PET-OMAD-S (machine-learned potential) predicts that α-alane (AlH$_{3}$) (under an applied pressure of 15 GPa) has a mean atomic volume of 6 Å³ per atom. Experiment gives AlH3 (Pnnm) at ambient pressure a volume of 9.52 Å³/atom (293 K, diffraction). WC predicts that Al$_{2}$PAs (space group P$\bar{4}$m2, No. 115) (+2% biaxial strain parallel to (001), zero out-of-plane strain) has a directionally averaged hole effective mass (harmonic mean) of 0.268 mₑ. PET-OMAD-S (machine-learned potential) gives LiScAl$_{6}$ (space group Fm$\bar{3}$m, No. 225) an incompressibility of 72 GPa. DFT (PBEsol) gives CaAl2Si2 (space group P-3m1) a ρ$_{calc}$ of 2.422 g/cc, a mean distance to the closest neighbouring atom of 2.600 Å, an a of 4.130 Å, a c of 6.972 Å and an average distance from the Ca site to its 6 nearest neighbors of 2.998 Å. As measured, it has a = 4.137, c = 7.131 Å (trigonal CaAl2Si2-type, 298 K, single crystal X-ray diffraction). DFT (PBEsol) predicts that NbPt$_{2}$ (space group Immm, No. 71) has a mean distance to the closest neighbouring atom of 2.783 Å, an a of 2.787 Å, a lattice constant b of 3.951 Å, a c of 8.452 Å and an average distance from the Nb site to its 12 nearest neighbors of 2.796 Å. Measurements on NbPt2 (Immm) find a = 2.801, b = 3.951, c = 8.459 Å (diffraction, on the paper's own axes). DFT (r2SCAN) predicts that GaBNP (space group P3m1, No. 156) (-3% (0001) biaxial strain) has a directionally averaged hole effective mass (harmonic mean) of 0.385 mₑ, an energy relative to the unstrained structure of 31.44 meV atom⁻¹ and an average in-plane normal stress (+ tensile, − compressive) of -14.84 GPa. MACE-MPA-0 (machine-learned potential) predicts that MoAg (space group Pmma, No. 51) has a formation enthalpy of 0.5 eV/atom. DFT (PBEsol) predicts that L12 PdCu3 (space group Pm-3m) (+1.6% biaxial strain in the (001) plane) has a calculated energy gap of 0.0 eV. As measured, unstrained PdCu3 (Fm-3m) has a band gap of 0 eV (a metal, no gap).